compound & symmetry & method & calculated E_g [eV] & experiment \\
\hline
CsHfO(BO3) & No. 189 & r2SCAN meta-GGA & 4.86 & - \\
CsPd4P2 & No. 65 & DFT (PBE) & 0.00 & - \\
NaCaSbO4 & No. 26 & r2SCAN meta-GGA & 2.88 & - \\
NbON & I41md & DD-r²SCANH with spin-orbit coupling & 2.21 & NbON (P21/c): optical gap = 2.1 eV (at an unstated temperature, on a film) \\
orthorhombic RuTe2 & - & HSE06 hybrid DFT & 1.09 & RuTe2 (phase not stated): band gap = 0.25 eV (thermal gap) \\
BaAg2Te2 & No. 62 & DD-RSH-CAM with spin-orbit coupling & 1.58 & - \\
KLiZnTe2 & No. 119 & DD-r²SCANH with spin-orbit coupling & 2.71 & - \\
MgPtP & No. 216 & r2SCAN meta-GGA & 0.00 & - \\
K2PdBr2F2 & No. 8 & HSE06 hybrid DFT & 2.72 & - \\
Rb5BrF4 & No. 166 & HSE06 hybrid DFT & 4.95 & - \\
NaTaSe2 & No. 194 & HSE06 hybrid DFT & 0.95 & - \\
SnP2S7 & No. 5 & r2SCAN meta-GGA & 1.71 & - \\
NaSbSe2 & No. 15 & HSE06 hybrid DFT & 0.84 & NaSbSe2 (Fm-3m): band gap = 1.3 eV (298 K, approximate) \\
Ba2MgTeO6 & No. 225 & DD-r²SCANH with spin-orbit coupling & 5.30 & - \\
AgC2O2 & No. 12 & DD-r²SCANH with spin-orbit coupling & 2.85 & - \\
K2AgPBr6 & Fm-3m & HSE06 hybrid DFT & 0.92 & - \\